DFT results

O5Sb2Sn2 (#164), at the lattice parameters of Ge2Sb2O5 / rev-vdW-DF2 / computed band gap 0.00 eV
MgO3V (#63) / PBE0 / computed band gap 4.78 eV
CrGe2La (#63), +1.12% shear deformation between [100] and [001] / WC / computed band gap 0.00 eV
BaO6PbTi2 (#38), uniaxial strain ε = +0.8% along [001] / DFT-PBEsol / computed band gap 2.29 eV
CGe3 (#156), +3.38% shear deformation between [11-20] and [1-100] / GFN1-xTB (tight binding) / computed band gap 0.00 eV
O2Ta (#141) / WC / computed band gap 0.00 eV [measured: O2Ta (P42/mnm): band gap = 0.3 eV (film, spectroscopic ellipsometry)]
rock-salt OZn / vdW-DF / computed band gap 0.96 eV [measured: OZn (P63mc): band gap = 3.2 eV (bulk)]
La4O12Zr3 (#148) / DFT-PBE / computed band gap 3.99 eV
Mg3ZnS4 (Pm-3m) / GW (G0W0 from PBE) (remark: doubtful: the step to a band edge, which was taken from another method's bands, may not hold here) / computed band gap 1.09 eV
GeSi (#8) / HSE06@PBE / computed band gap 1.04 eV [measured: Si0.5Ge0.5 (alloy, amorphous): optical gap = 1.43 eV (film, hydrogenated a-Si,Ge:H, about 50 at.% Ge, magnetron sputtered, Tauc plot)]
IrCoSi2 (P21), +2.4% uniaxial strain along [001] / vdW-DF-C09 / computed band gap 0.00 eV
CdMg3SeTe3 (#123) / DFT-PBEsol / computed band gap 0.00 eV
Fe3Co (Pmm2), on the lattice of Ru3Co / DFT-PBE / computed band gap 0.00 eV
Ge2Sc2Te5 (#156) / vdW-DF-cx / computed band gap 0.00 eV
Br2ClCsPb (#123), (110)-plane biaxial strain: -2% / r2SCAN+rVV10 / computed band gap 1.44 eV [measured: unstrained Br2ClCsPb (alloy, Pnma): band gap = 2.59 eV]
MgO2Sn (#74) / hybrid DFT (HSE06) / computed band gap 2.64 eV